First-principles data

DFT-PBE gives Mn3Pt5SnSb (R-3m) a volume of 16.7 Å³/atom.
DFT-PBEsol predicts that scheelite ZrGeO4 has a volume of 10.4 Å³/atom. In the lab, it shows a volume of 10.41 Å³/atom (diffraction).
EAM (force field) gives CuAl5 (Pmmn) (at 1.5 GPa) a volume of 14.6 Å³/atom.
MACE-MPA-0 (machine-learned potential) gives MgCdZn2O4 (Pm) (+2% uniaxial strain along [001]) a volume of 13.4 Å³/atom.
DFT-PBEsol gives beta-Si3N4 (P63/m) (+0.75% biaxial strain in the (0001) plane) a volume of 10.6 Å³/atom. Experimentally, unstrained Si3N4 (P63/m) has a volume of 10.42 Å³/atom (diffraction).
DFT-PBEsol predicts that Hf2GeSiO8 (P3m1) has a volume of 23.5 Å³/atom.
PW91 predicts that AuPO2 (R-3m) has a volume of 13.6 Å³/atom.
DFT-PBE gives HfTaC2 (P2/m) (+1.2% uniaxial strain along [100]) a volume of 11.9 Å³/atom.
PET-OMat-S (machine-learned potential) predicts that ordered Ge0.25Si0.75 (P-4m2) (-4.5% biaxial strain in the (001) plane) has a volume of 19.9 Å³/atom.
DFT-PBE predicts that BeSc2P2S (P-6m2) has a volume of 21.3 Å³/atom.
vdW-DF-cx predicts that Ti3W3Al2C4 (P3m1) has a volume of 12.2 Å³/atom.
DFT-PBEsol predicts that t-HfO2 (-3% biaxial strain in the (001) plane) has a volume of 10.3 Å³/atom. As measured, unstrained HfO2 (P21/c) has a volume of 11.53 Å³/atom (diffraction).
CHGNet 0.3.0 (machine-learned potential) gives NiFe3O6 (R3) a volume of 10.4 Å³/atom.
DFT-PBEsol predicts that Sr2YSbO6 (Fm-3m) has a volume of 14.3 Å³/atom.
DFT (LDA) predicts that In2Al3NP4 (R3m) has a volume of 19.8 Å³/atom.
PET-MAD-S 1.6 (machine-learned potential) gives SrTiZn6Ge3 (P-6) a volume of 17.4 Å³/atom.
MACE-MPA-0 (machine-learned potential) predicts that cubic perovskite KBiO3 has a volume of 16.0 Å³/atom.
DFT-PBEsol predicts that K2Br3 (R-3c) has a volume of 34.6 Å³/atom.
rVV10 gives CdGe2Br6 (P-3m1) a volume of 29.8 Å³/atom.
PET-OMat-S (machine-learned potential) gives MgZnSc4O8 (F-43m) a volume of 12.3 Å³/atom.
DFT-PBEsol predicts that BeZn3S4 (P3m1) has a volume of 18.0 Å³/atom.
DFT (LDA) gives LaMn3Si2 (P6/mmm) (no spin) a volume of 14.3 Å³/atom.
SevenNet-l3i5 (machine-learned potential) predicts that ordered Ga0.5Al0.5As (P3m1) (at 0.5 GPa) has a volume of 23.5 Å³/atom.
MACE-MPA-0 (machine-learned potential) gives PdNiGe2 (Pmn21) a volume of 15.2 Å³/atom.
DFT-PBEsol predicts that Sc2O3 (R-3c) (-1% uniaxial strain along [1-100]) has a volume of 11.5 Å³/atom. As measured, unstrained Sc2O3 (Ia-3) has a volume of 11.89 Å³/atom (296 K, diffraction).
DFT (LDA) gives LiZnSb (P63mc) a volume of 18.9 Å³/atom.
PBE+D3(BJ) predicts that AlAs (-2.4% uniaxial strain along [001]) has a volume of 22.7 Å³/atom. As measured, unstrained AlAs (F-43m) has a volume of 22.67 Å³/atom (diffraction).
MACE-MPA-0 (machine-learned potential) gives Sc2GaAlO6 (Cm) a volume of 11.9 Å³/atom.
SevenNet-l3i5 (machine-learned potential) gives Sr2RhO4 (I4/mmm) a volume of 14.2 Å³/atom.
DFT-PBEsol predicts that W7Nb (P-4m2) (+1.6% uniaxial strain along [100]) has a volume of 16.3 Å³/atom.
DFT-PBEsol predicts that hcp Pb has a volume of 29.9 Å³/atom. In the lab, Pb (P63/mmc) shows a volume of 29.31 Å³/atom (diffraction).
DFT-r2SCAN predicts that Ga5BN4P2 (P3m1) has a volume of 12.8 Å³/atom.